Computed values

| Crystal | Space group | experimental value | Method | Formation enthalpy [eV atom⁻¹] |
|---|---|---|---|---|
| Hg₅O₂ (mercury oxide) | P1̄ | - | rVV10 | -0.2 |
| YNi₂Ge₂ (yttrium nickel germanide) | I4/mmm | - | r2SCAN+rVV10 | -0.7 |
| Mg3Si2O5(OH)4 | P63cm | Mg3Si2O5(OH)4 (chrysotile): formation enthalpy = -4366 kJ/mol, or -2.5137 eV/atom (298 K) | r2SCAN+rVV10 | -2.5 |
| SrAg₂I₄ (strontium silver iodide) | I422 | - | r2SCAN+rVV10 | -0.9 |
| potassium tantalate (KTaO₃) | Pm3̄m | formation enthalpy = -2.919 eV/atom (perovskite, powder, calorimetry) | r2SCAN meta-GGA | -2.9 |
| Sr₅Au₂O₈ (strontium gold oxide) | I4/mmm | - | r2SCAN meta-GGA | -2.2 |
| silver indium telluride (AgInTe₂) | Pmc2₁ | AgInTe2 (I-42d): formation enthalpy = -0.2982 eV/atom (powder, 298 K, solid-state EMF at 420-489 K) | HSE06 hybrid DFT | -0.4 |
| Rb₂TlCl₃ (rubidium thallium chloride) | P3̄m1 | - | r2SCAN+rVV10 | -1.9 |
| BaAg₂SnGe (barium silver tin germanide) | I4mm | - | DFT-LDA | -0.4 |
| Hf₂N₂S | P3̄m1 | - | HSE06 hybrid DFT | -1.9 |
| LiSrSCl | P4/mmm | - | r2SCAN meta-GGA | -2.1 |
| BaSn₂Bi₂Sb₂ (barium tin bismuth antimonide) | R3̄m | - | r2SCAN+rVV10 | -0.4 |